crystal & space group & case & method & result & experiment \\
\hline
Sc6Ru5 & Immm, no. 71 & - & r2SCAN & elongation of the equilibrium shape 1.04; flatness of the equilibrium shape 1.04; share of the equilibrium shape on its main form of face 18 %; mean surface energy of the equilibrium shape 1.752 J/m²; formation energy of a 5 nm particle -0.256 eV per atom; sphericity of the equilibrium shape 0.96 & - \\
Ho2Rh3Ga & R-3m, no. 166 & - & r2SCAN & mean energy of a set of vacancies 1.54 eV & - \\
LaAgF4 & P3, no. 143 & - & r2SCAN & calculated band gap 3.30 eV & - \\
wurtzite ZnO & P63mc & - & QSGW with the vertex & band gap by QSGW with the vertex 4.02 eV; least direct gap by QSGW with the vertex 4.02 eV & band gap = 3.2 eV (wurtzite) \\
Sc5Si4 & Pnma, no. 62 & - & PBEsol & formation energy -0.84 eV per atom & - \\
Ba3SrCa2W2O12 & P1 & (01-1) surface & r2SCAN & surface energy 1.05 J/m² & - \\
Mn2Pd3Sn & C2/m, no. 12 & (101)-oriented surface & r2SCAN & work function 4.16 eV & - \\
Hg2CdSe2S & Cm, no. 8 & - & HSE06 & calculated least direct gap 0.52 eV; calculated band gap with spin-orbit coupling 0.44 eV & - \\
ZrGeO4 (zirconium germanate) & I41/a, no. 88 & (001)-oriented surface & r2SCAN & adsorption energy of whole H2O in the try's functional -1.00 eV & - \\
LiSbF4 (lithium tetrafluoroantimonate) & P21/c, no. 14 & - & r2SCAN+rVV10 & volume 14.4 Å³ per atom & - \\
Ba2HfO4 & I4/mmm, no. 139 & - & r2SCAN, with faces that a learned potential relaxed and DFT didn't & formation energy of a 5 nm particle, from slabs that a learned potential relaxed and DFT didn't -3.278 eV per atom & - \\
chalcopyrite copper indium sulfide & - & - & HSE06+D3 & formation energy -0.62 eV per atom & formation enthalpy = -221.7 kJ/mol \\